Calculated properties

Ge9C (Cm), +3% biaxial strain in the (010) plane, other dimensions held by PET-MAD-S 1.6 (machine-learned potential) -> energy relative to the unstrained cell 19.89 meV/atom, mean in-plane stress, positive in tension 4.863 GPa
La2Au4ZnGe (R-3m, No. 166) by SevenNet-l3i5 (machine-learned potential) -> lowest optical phonon at the zone centre (negative if imaginary) -29.43 cm⁻¹
NaTaO3 (sodium tantalate) (Amm2, No. 38) by SevenNet-l3i5 (machine-learned potential) -> formation energy -2.64 eV per atom [expt.: NaTaO3 (orthorhombic perovskite, Pnma): formation enthalpy = -1378 kJ/mol (powder, 298 K, oxide melt solution calorimetry with thermochemical cycle)]
W6CoPt (P4/mmm) by PBEsol -> density of states within about 0.2 eV of the Fermi level 0.926 states/eV per atom, spin polarisation near the Fermi level -1.40 %, largest spin moment on one atom 0.105 μB
hcp Ag (P63/mmc), started as hcp by LDA (VWN) -> density of states within about 0.2 eV of the Fermi level 0.291 states/eV per atom, mean Fermi velocity 12.89 10⁵ m/s
InGaPAs (R3m, No. 160), +1.5% (0001) biaxial strain by LDA -> energy relative to the unstrained cell 4.886 meV/atom, mean in-plane stress, positive in tension 2.140 GPa
Hf2TiMoN4 (R3m, No. 160), +2.25% (11-20) biaxial strain by PBE -> lattice constant c 31.12 Å, density 10.43 g/cm³, mean distance to the nearest neighbour 2.198 Å, shortest distance from Mo to its first shell of neighbours 2.205 Å, longest distance from Mo to its first shell of neighbours 2.283 Å, strain normal to the (11-20) plane -1.717 %
Pb2CoReO6 (I4/m, No. 87) by r2SCAN (remark: doubtful) -> density of states within about 0.2 eV of the Fermi level 0.313 states/eV per atom, spin polarisation near the Fermi level -98.22 %, largest spin moment on one atom 2.583 μB